Cu2InAlO4 (R-3m) / PBEsol / mean atomic volume 11.8 Å^3/atom
inverse perovskite Sc3AlN / PBEsol / mean atomic volume 16.7 Å^3/atom
rock salt strontium selenide (Fm-3m), -0.8% uniaxial strain along [110] / PBEsol / mean atomic volume 29.6 Å^3/atom [observed: unstrained SrSe (Fm-3m): volume = 30.23 Å³/atom (diffraction)]
delafossite AgInO2 (R-3m), +1% biaxial strain in the (0001) plane / CHGNet 0.3.0 (machine-learned potential) / mean atomic volume 15.7 Å^3/atom [observed: unstrained AgInO2 (R-3m): volume = 14.63 Å³/atom (diffraction)]
TaRhAl2 (P4/mmm) / PW91 / mean atomic volume 15.4 Å^3/atom
GeSi3 (Fmm2), -1% uniaxial strain along [100] / Tersoff (force field) / mean atomic volume 21.8 Å^3/atom
MgPb2S2Se (I4/mmm) / PBE / mean atomic volume 25.5 Å^3/atom
elpasolite cesium silver antimony chloride, +1.2% biaxial strain in the (111) plane / PBEsol / mean atomic volume 29.8 Å^3/atom [observed: unstrained Cs2AgSbCl6 (Fm-3m): volume = 30.32 Å³/atom (213 K, diffraction)]
cubic zirconium nitride, at 10 GPa / r²SCAN / mean atomic volume 11.6 Å^3/atom [observed: ZrN (Fm-3m) at ambient pressure: volume = 11.99 Å³/atom (diffraction)]
NbMoRhAl (P4mm) / r²SCAN / mean atomic volume 15.4 Å^3/atom
TaWCu2 (Fm-3m) / PBEsol / mean atomic volume 14.0 Å^3/atom
CdZn (Fd-3m) / PET-MAD-S 1.6 (machine-learned potential) / mean atomic volume 18.2 Å^3/atom
Cu3Au-type NbIr3 / PBE / mean atomic volume 15.1 Å^3/atom [observed: volume = 14.72 Å³/atom (diffraction)]
KTaO3 (potassium tantalate) (Pm-3m) / PBE / mean atomic volume 13.1 Å^3/atom [observed: volume = 12.69 Å³/atom (298 K, diffraction)]
InBN2 (P-4m2) / LDA / mean atomic volume 9.6 Å^3/atom
Mg3ZnTe4 (P-43m) / PET-OMAD-S (machine-learned potential) / mean atomic volume 32.0 Å^3/atom
CuAl3 (P4/mmm) / PBEsol / mean atomic volume 14.7 Å^3/atom
TiS (titanium monosulfide) (P-6m2) / r²SCAN / mean atomic volume 14.8 Å^3/atom [observed: TiS (R-3m): volume = 14.86 Å³/atom (diffraction)]
w-boron nitride (P63mc) / PBEsol / mean atomic volume 5.9 Å^3/atom [observed: BN (F-43m): volume = 5.91 Å³/atom (diffraction)]
antifluorite K2Se (Fm-3m), at 1 GPa / PET-OMAD-S+D3(BJ) (machine-learned potential) / mean atomic volume 33.0 Å^3/atom [observed: K2Se (Fm-3m) at ambient pressure: volume = 37.69 Å³/atom (diffraction)]
hcp zinc (P63/mmc) / MACE-MPA-0 (machine-learned potential) / mean atomic volume 15.2 Å^3/atom [observed: volume = 15.21 Å³/atom (diffraction)]
Cs3BrCl2 (P-3m1) / LDA / mean atomic volume 32.6 Å^3/atom
YAlN2 (P3m1), -3% biaxial strain in the (0001) plane / PBEsol / mean atomic volume 13.7 Å^3/atom
CdZn2SSe2 (I-4m2) / PBE / mean atomic volume 24.2 Å^3/atom
B2 CoAl (Pm-3m), -0.5% biaxial strain in the (001) plane / PBEsol / mean atomic volume 11.2 Å^3/atom
NbFeAs (F-43m) / PBEsol / mean atomic volume 14.9 Å^3/atom
BaSi (barium monosilicide) (Cmcm) / PBEsol / mean atomic volume 30.1 Å^3/atom [observed: volume = 30.97 Å³/atom (diffraction)]
Ca4S3O (Pm-3m) / PET-OMAD-S (machine-learned potential) / mean atomic volume 20.5 Å^3/atom
GaN (gallium nitride), -1% uniaxial strain along [0001] / GFN1-xTB (tight binding) / mean atomic volume 12.9 Å^3/atom [observed: unstrained GaN (P63mc): volume = 11.52 Å³/atom (diffraction)]
TaVC2 (P-3m1) / revPBE / mean atomic volume 10.8 Å^3/atom
hafnon (hafnium silicate), at 3 GPa / PBE / mean atomic volume 11.0 Å^3/atom [observed: HfSiO4 (I41/amd) at ambient pressure: volume = 10.73 Å³/atom (diffraction)]
RhNiAl2 (P4/mmm) / PBEsol / mean atomic volume 12.5 Å^3/atom